intermetallic PtAuGa$_{2}$ in No. 164, Si$_{\mathrm{Ga}}$ center, 16.7% Si / PBEsol+SOC / density of states within about 0.4 eV of the Fermi level 0.415 states/eV per atom
W$_{2}$TaS$_{4}$Se$_{2}$, vanadium at the Ta position in a sheet, 1 in 5 / DFT-HSE06 (remark: doubtful) / net spin moment of the cell 1 μB
cobalt palladium silicide (CoPd$_{3}$Si$_{4}$) in No. 6, Au$_{\mathrm{Co}}$ center, 1 in 4 / OFR2 / density of states within about 0.4 eV of the Fermi level 0.285 states/eV per atom
MoPt2-type Pt$_{2}$W (010) surface, 5.9 Å film / DFT-HSE06 / density of states within about 0.2 eV of the Fermi level 0.821 states/eV per atom
intermetallic Rh$_{3}$Pt in No. 221, Au$_{\mathrm{Rh}}$ center, 1 in 24 / DFT (LDA) (remark: doubtful: it includes the strain energy of another functional's geometry) / substitution energy 0.6 eV
CoCrAs2 in Pmn21, (100) surface, 3.5 Å film / DFT-r2SCAN / magnetic moment 1.0 μB/atom
zinc oxide (ZnO) in No. 160, (11$\bar{2}$0) facet, 8.1 Å film / DFT (LDA) / electron affinity 4.4 eV [measured: ZnO (P63mc): electron affinity 4.38 eV ((11-20) face)]
yttrium gallium silicide (Y$_{2}$GaSi$_{2}$) in No. 127, Cu$_{\mathrm{Ga}}$ center, 1 in 6 / MS-PBEl / density of states within about 0.4 eV of the Fermi level 0.346 states/eV per atom
intermetallic Ca$_{2}$Pt$_{4}$GaSn$_{3}$ in No. 115, H$_{\mathrm{i}}^{×}$ center, 30-atom cell / DFT-PBEsol / density of states within about 0.4 eV of the Fermi level 0.456 states/eV per atom
magnesium tantalum oxide (MgTa$_{2}$O$_{6}$) in No. 136, C$_{\mathrm{O}}$ center (site 1 of 2), 1 in 24 / r²SCAN-L / net spin moment of the cell 2 μB / largest spin moment on one atom 0.736 μB
potassium thallium gallium fluoride (K$_{2}$TlGaF$_{6}$) in No. 148, O$_{\mathrm{F}}$ center, 1 in 18 / DFT-HSE06 / calculated widest gap near the Fermi level 2.980 eV / calculated gap between filled and empty levels 2.006 eV / net spin moment of the cell 1 μB / largest spin moment on one atom 0.572 μB
RuCaAsF (100) surface in No. 129, 8.1 Å film / vdW-DF / density of states within about 0.2 eV of the Fermi level 0.356 states/eV per atom